ordered Mg0.5Hg0.5In2S4 (space group F-43m); r2SCAN; hole effective mass (harmonic mean over directions) 1.202 m₀
stannite-type HgCu2SiTe4, -0.75% uniaxial strain along [110]; r2SCAN; lattice parameter a 6.128 Å; lattice parameter c 11.90 Å; theoretical density 6.436 g/cm³; avg. NN distance rNN 2.593 Å; shortest Cu nearest-neighbour distance 2.568 Å; maximum first-shell bond length around copper 2.570 Å [measured: unstrained HgCu2SiTe4 (stannite, I-42m): density 6.551 g/cm³ (300 K, X-ray); unstrained HgCu2SiTe4 (tetragonal, I-42m): a = 6.092, c = 11.831 Å]
boron nitride (BN) (space group P-6m2), at 8 GPa; rVV10; calculated band gap Eg 4.17 eV [measured: BN (P-6m2) at ambient pressure: optical gap 6.04 eV (deep-UV cryogenic micro-photoluminescence of the exciton)]
La3Ti2N3O4 (space group I-4m2), -4.5% biaxial strain in the (001) plane; PBEsol; electron band mass 0.47 m₀
Pd2Co3Ge2Si3 (space group Cmmm), on the lattice of Ru3Pd2Ge2Si3; AM05 (remark: doubtful); D(E) averaged from about 0.2 eV below to about 0.2 eV above EF 0.753 states/eV per atom
Zn3Cd4Te7 (space group Imm2); PET-OMAD-S+D3(BJ) (machine-learned potential); formation energy per atom -0.28 eV/atom
ordered In0.75Ga0.25Te (space group I422); MACE-MPA-0 (machine-learned potential) (remark: without LO-TO splitting); top zone-centre optical mode 181 cm^-1
rock-salt AgCl (space group Fm-3m); PET-MAD-S 1.6 (machine-learned potential) (remark: without LO-TO splitting); top zone-centre optical mode 118 cm^-1 [measured: highest zone-centre phonon 119 cm⁻¹ (25 K, far-infrared reflection)]
ZrSnSr2O6 (space group P4/mmm), at 6 GPa; PBEsol; (V − V0)/V0 -3.365 %
FePt3 (space group P4/mmm), +1.6% uniaxial strain along [100], other dimensions held; LDA; net magnetization 0.00 μ_B/atom [measured: unstrained Fe0.25Pt0.75 (alloy, Fm-3m): saturation moment per atom 0.94 μB (4.2 K, magnetization)]
Cr2W4CN (space group P-3m1); PBE (remark: doubtful); calculated band gap Eg 0.00 eV
NiCoO2 (space group R-3m); PBE+U; volume per atom 9.5 Å³ per atom
C3Sn3N8 (space group P-6), at 10 GPa; PET-OMat-S (machine-learned potential); volume per atom 9.9 Å³ per atom
SnCuIn2 (space group C2/m), at 0.5 GPa; PBEsol+D3(BJ); D(E) averaged from about 0.2 eV below to about 0.2 eV above EF 0.378 states/eV per atom; Fermi velocity averaged over the Fermi surface 11.40 10⁵ m/s
C15 TaV2 (space group Fd-3m), +1% uniaxial strain along [001]; MACE-MPA-0 (machine-learned potential); volume per atom 15.2 Å³ per atom [measured: unstrained TaV2 (Fd-3m): volume 15.29 Å³/atom (diffraction)]
Ba2ZrTiO6 (space group Fm-3m); HSE06; calculated band gap Eg 3.80 eV [measured: Ba2ZrTiO6 (alloy, Pm-3m): band gap 3.3 eV (diffuse reflectance)]